When the (010) facet of ordered Hf$_{0.5}$Ti$_{1.5}$N (Amm2) (10.4 Å thick) is calculated with DFT (PBEsol), the surface energy σ is 2.42 J/m2. Measurements on BN (hexagonal (layered), P63/mmc) find a smallest direct gap of 6.42 eV (film, 300 K, photocurrent excitation spectroscopy). We ran hybrid DFT (HSE06) on a nanosheet of boron nitride (P$\bar{6}$m2) (1-layer) and found that its calculated minimum direct energy gap is 6.107 eV. We ran DFT (PBEsol) on a neutral Al vacancy in GaAl2As3 (Imm2) (30-atom cell) and found that its average outward displacement of the defect's nearest neighbors is -0.256 Å and its maximum displacement of a host atom from its unrelaxed position is 0.302 Å. When the (010) facet of α-zirconium monosilicide (7.6 Å thick) is calculated with DFT (PBEsol), the average DOS within approximately ±0.2 eV of the Fermi level is 0.472 states/eV per atom.